ZrSi<sub>2</sub> (space group Cmcm) by RPBE → lattice constant a 3.722 Å, lattice constant b 14.900 Å, lattice constant c 3.696 Å; vs lab value: a = 3.698, b = 14.761, c = 3.665 Å (X-ray powder diffraction, on the paper's own axes)
Ti<sub>4</sub>AlN<sub>3</sub> (space group P6<sub>3</sub>/mmc) by rev-vdW-DF2 → formation energy -1.62 eV/atom
chalcocyanite (CuSO<sub>4</sub>) by revPBE (remark: it relaxed far from the starting structure) → lattice constant a 8.196 Å, lattice constant b 7.190 Å, lattice constant c 5.425 Å; vs lab value: a = 8.39, b = 6.69, c = 4.83 Å (diffraction, on the paper's own axes)
YMnO3 (space group P63cm) by RPBE → net magnetic moment 0.27 μB/atom; vs lab value: YMnO3 (hexagonal, P63cm): saturation moment per atom = 0.04 μB (in a saturating field, average per Mn over oxygen-deficient strained film on Al2O3 with coexisting ferromagnetic and antiferromagnetic regions, SQUID magnetometry)
B2 AgMg by PBEsol, at 300 K with vibrations, on the crystal relaxed again in that → volume 18.1 Å³/atom; vs lab value: volume = 17.64 Å³/atom (diffraction)
TiFe (space group Pm-3m) by r2SCAN+D4 → net magnetic moment 0.00 μB/atom
pyrite-type RuS2 (space group Pa-3) by PET-MAD (a learned potential that was trained on r2SCAN), at its own relaxed structure and not DFT's → volume 15.0 Å³/atom; vs lab value: volume = 14.72 Å³/atom (diffraction)
VCuLiO<sub>4</sub> (space group Imma) by r2SCAN0 → lattice constant a 5.602 Å, lattice constant b 5.734 Å, lattice constant c 8.683 Å; vs lab value: a = 5.648, b = 5.786, c = 8.694 Å (single crystal, 1.6 K, single-crystal neutron diffraction, on the paper's own axes)
CsCl-type AgY by vdW-DF2 → formation energy -0.40 eV/atom; vs lab value: formation enthalpy = -53.6 kJ/mol
pyrite-type NiS<sub>2</sub> by PBE → bulk modulus 95 GPa; vs lab value: bulk modulus = 109 GPa (vaesite, linear P-V fit to 4 GPa, static compression)
SbO2 (space group Pna21) by vdW-DF3-opt2 → lattice constant a 5.496 Å, lattice constant b 4.860 Å, lattice constant c 11.856 Å; vs lab value: a = 5.456, b = 4.814, c = 11.787 Å (diffraction, on the paper's own axes)
double perovskite Cs2NaFeCl6 (space group Fm-3m) by PBE+U (remark: the highest polar mode's) → TO phonon at Γ 234 cm⁻¹
Heusler MnRu<sub>2</sub>Si by vdW-DF3-opt2 → formation energy -0.43 eV/atom
cubic Hf<sub>3</sub>N<sub>4</sub> by PBEsol → volume 10.5 Å³/atom; vs lab value: volume = 10.75 Å³/atom (diffraction)
inyoite (CaB<sub>3</sub>O<sub>3</sub>(OH)<sub>5</sub>·4H<sub>2</sub>O) by revPBE (remark: it relaxed far from the starting structure) → lattice constant a 8.550 Å, lattice constant b 12.715 Å, lattice constant c 10.959 Å, cell angle β 112.81 degrees
α-BiB3O6 (space group C2) by r2SCAN+rVV10 → static dielectric constant 9.2; vs lab value: static permittivity = 12 (α, single crystal, 298 K, eps11 component, constant stress, impedance method)